DFT results

| crystal | space group | case | lab value | method | remark | calculated smallest valence-to-conduction band separation at the same k-point [eV] |
|---|---|---|---|---|---|---|
| AlI3 | P21/c | - | - | LAK | - | 3.56 |
| ClO3PbV | Pnma | - | band gap 2.25 eV (powder, diffuse reflectance) | HSEsol | - | 3.39 |
| EuMg2Sb2 | P-3m1 | structure relaxed with r2SCAN+rVV10 | - | HISS | - | 2.18 |
| Sm2O3 | C2/m | on the r2SCAN structure | Sm2O3 (B-form, C2/m): optical gap 5.04 eV (film, 298 K, UV absorption edge) | r²SCAN0 | 4f levels left out | 6.48 |
| B1 PbS | - | - | smallest direct gap 0.41 eV (rocksalt, 300 K, direct) | SCAN | - | 0.65 |
| La3LuSe6 | Pnnm | on the r2SCAN+rVV10 structure | band gap 1.26 eV (powder, diffuse reflectance) | r²SCAN0 | - | 1.90 |
| fluorite O2U | - | cell and ions relaxed in r2SCAN+U | band gap 1.87 eV (approximate value) | mBJ | - | 0.96 |
| rock-salt NaCl | Fm-3m | - | band gap 9.0 eV | HSE06 | - | 6.45 |